When Al4GaInP2As4 [Cm, no. 8] (biaxially strained by +2% in the (100) plane) is calculated with r2SCAN+D3(BJ)-ATM, the average high-frequency dielectric constant is 8.950 and the mean long-wavelength refractive index is 2.992. When BaZnSnSi2 [I-4m2] (on the lattice of BaZnAlSi2) is calculated with HSE06, the computed energy gap is 0.00 eV. When Au5La [P4/mmm, no. 123] is calculated with PBEsol, the DOS within ~0.2 eV of EF is 0.361 states/eV per atom, the GH is 26.16 GPa, the polycrystalline Young's modulus (Hill) is 73.18 GPa, the stiffness matrix element C11 is 124.9 GPa, the stiffness matrix element C12 is 109.4 GPa and the stiffness matrix element C13 is 115.3 GPa. We ran r2SCAN on NiRh2Zr [P4/mmm, no. 123] (remark: without LO-TO splitting) and found that its ω_max(Γ) is 230 cm⁻¹. When CaReF6 [R-3] is calculated with optB88-vdW, the largest atomic spin magnetic moment is 2.490 Bohr magnetons. We ran r2SCAN on IrBa2H5 [I4mm, no. 107] (remark: without LO-TO splitting) and found that its ω_max(Γ) is 1950 cm⁻¹. When Ti5MoN6 [P4/mmm, no. 123] is calculated with HSE06, the cell volume per atom is 9.4 Å³ per atom. We ran r2SCAN on Na2RbP [Fm-3m, no. 225] and found that its cell volume per atom is 24.6 Å³ per atom. When CuMgKS2 [P2/c, no. 13] is calculated with r2SCAN+D3(BJ)-ATM (remark: doubtful), the directionally averaged hole effective mass (harmonic mean) is 1.083 mₑ. When V3W5 [Im-3m] is calculated with HSE06, the computed energy gap is 0.00 eV. We ran SevenNet-0 (machine-learned potential) on MnIrV [P63/mmc, no. 194] and found that its GH is 54.34 GPa, its polycrystalline Young's modulus (Hill) is 149.7 GPa, its stiffness matrix element C11 is 347.3 GPa, its stiffness matrix element C12 is 206.9 GPa, its stiffness matrix element C13 is 102.9 GPa and its stiffness matrix element C33 is 327.4 GPa. When NbS2IBr [P-1] is calculated with r2SCAN+D3(BJ) (remark: without LO-TO splitting), the ω_max(Γ) is 593 cm⁻¹. When B20 RhGe [P213] is calculated with HSE06, the computed energy gap is 0.00 eV. In the lab, RhGe (P213) shows a band gap of 0 eV (a metal, no gap). When Ga5N3O3 [Pmm2] is calculated with MS0 (remark: doubtful), the directionally averaged hole effective mass (harmonic mean) is 2.434 mₑ. When YLa3S8 [P1, no. 1] is calculated with PET-OMat-S (machine-learned potential), the lowest zone-centre optic mode frequency (negative when imaginary) is 56.43 cm⁻¹. When ordered Hf2In0.5Ga0.5 [C2/m, no. 12] is calculated with AM05, the DOS within ~0.2 eV of EF is 0.616 states/eV per atom. We ran PBEsol+SOC on Zn2AcPN4 [I-42m, no. 121] and found that its computed energy gap is 1.38 eV. When ZnCd2MgS4 [P3m1, no. 156] is calculated with r2SCAN, the density is 3.956 g/cm3, the average nearest-neighbor distance is 2.442 Å, the length of lattice vector a is 4.029 Å, the c is 13.22 Å and the mean S-site bond distance (CN = 4) is 2.473 Å. We ran PBEsol on V2Ta2CN [Pm, no. 6] and found that its formation enthalpy is -0.78 eV/atom. We ran vdW-DF on MgLu2IrO6 [R-3] and found that its cell volume per atom is 12.4 Å³ per atom. We ran PET-MAD-S 1.6 (machine-learned potential) on HfRu2B2 [I4/mmm] (at 8 GPa) (remark: without LO-TO splitting) and found that its ω_max(Γ) is 534 cm⁻¹. When Hf2ZrTi3N6 [C2/m] (at 12 GPa) is calculated with r2SCAN, the longest N–neighbour distance in the first coordination sphere is 2.230 Å and the volumetric strain is -3.970 %. We ran r2SCAN on Hg3SSe2 [P3m1, no. 156] (remark: without LO-TO splitting) and found that its ω_max(Γ) is 264 cm⁻¹. We ran r2SCAN on AlGaBeSe4 [I-4, no. 82] and found that its lowest zone-centre optic mode frequency (negative when imaginary) is 97.43 cm⁻¹, its average high-frequency dielectric constant is 6.084, its mean long-wavelength refractive index is 2.466 and its Δn (ne − no) is -0.001.